Simulation summary

| Formula | Symmetry | System | experiment | Theory | Volume [Å³/atom] |
|---|---|---|---|---|---|
| InGaSe2 | R3m | +4.5% uniaxial strain along [1-100] | - | PBEsol+D3(BJ) | 25.5 |
| Cs2AuTlI6 | P4/mmm | at 2 GPa | - | DFT (r2SCAN) | 40.0 |
| B2 InRh | - | - | volume 16.32 Å³/atom (diffraction) | DFT (PBEsol) | 16.2 |
| BaCaRu2O6 | I-42m | - | - | MACE-MPA-0 (machine-learned potential) | 12.7 |
| Ga2AlPAs2 | Pm | - | - | MACE-MPA-0 (machine-learned potential) | 22.6 |
| RuCu | P4/mmm | - | - | DFT (PBEsol) | 12.6 |
| SnSi4C5 | P3m1 | at 1.5 GPa | - | PET-OMAD-S (machine-learned potential) | 11.3 |
| CsCdI2Br | Fmmm | - | - | DFT (PBEsol) | 37.8 |
| Fe4Co3Pd | Im-3m | +1.5% uniaxial strain along [111] | - | DFT (LDA) | 11.3 |
| SnHgSTe | R3m | - | - | DFT (PBE) | 36.8 |
| rock-salt MgS | - | - | volume 17.61 Å³/atom (diffraction) | PET-OMat-S (machine-learned potential) | 17.8 |
| AlB2N2P | Cm | - | - | r2SCAN+D3(BJ) | 11.2 |
| rock-salt AgF | - | - | volume 14.89 Å³/atom (diffraction) | PW91 | 15.7 |
| MgGeO3 | R32 | at 2 GPa | MgGeO3 (C2/c) at ambient pressure: volume 10.88 Å³/atom (293 K, diffraction) | SevenNet-0+D3(BJ) (machine-learned potential) | 9.6 |
| ScAlNb2O8 | C222 | +2.4% biaxial strain in the (010) plane | - | PET-OMat-S (machine-learned potential) | 13.0 |
| Pd4GeSi | P-6 | - | - | MACE-MPA-0 (machine-learned potential) | 15.0 |
| Zn5S3Se2 | R3m | +2% uniaxial strain along [1-100] | - | DFT (PBE) | 21.7 |
| HfGeO4 | P-4m2 | - | HfGeO4 (I41/a): volume 10.34 Å³/atom (diffraction) | PET-OMat-S+D3(BJ) (machine-learned potential) | 10.6 |
| HgZn2S3 | P3m1 | -0.5% biaxial strain in the (0001) plane | - | DFT (r2SCAN) | 21.5 |
| Ba2CaTi3O9 | P-3m1 | - | - | DFT (PBEsol) | 12.1 |
| PbSi5N8 | R-3m | - | - | PET-OMat-S (machine-learned potential) | 9.6 |
| Li4AsI | I4/mmm | - | - | DFT (PBE) | 22.7 |
| Sn3S4Se2 | Cm | -0.75% biaxial strain in the (001) plane | - | PBE+D3(BJ) | 23.4 |
| In2CTe | R3m | - | - | PET-MAD-S 1.6 (machine-learned potential) | 24.8 |
| W2SSe3 | P3m1 | - | - | r2SCAN+D3(BJ) | 19.8 |
| LaSb2 | Cmce | - | - | DFT (PBEsol) | 29.5 |
| Ba2HgZnO4 | P4/mmm | +2% biaxial strain in the (001) plane | - | DFT (PBE) | 19.9 |
| baddeleyite-type TiO2 | - | at 6 GPa | TiO2 (P21/c) at ambient pressure: volume 8.68 Å³/atom (diffraction) | DFT (PBE) | 9.6 |
| HfZr2N3 | P-3m1 | - | - | DFT (PBE) | 12.0 |
| RuCuAg | I4mm | +1% biaxial strain in the (110) plane | - | PET-OMat-S (machine-learned potential) | 14.5 |
| Si8C7Ge | Pm | -1% biaxial strain in the (001) plane | - | PET-OMAD-S (machine-learned potential) | 11.2 |
| HfSiO4 | Cmmm | - | HfSiO4 (I41/amd): volume 10.73 Å³/atom (diffraction) | PET-OMat-S (machine-learned potential) | 10.3 |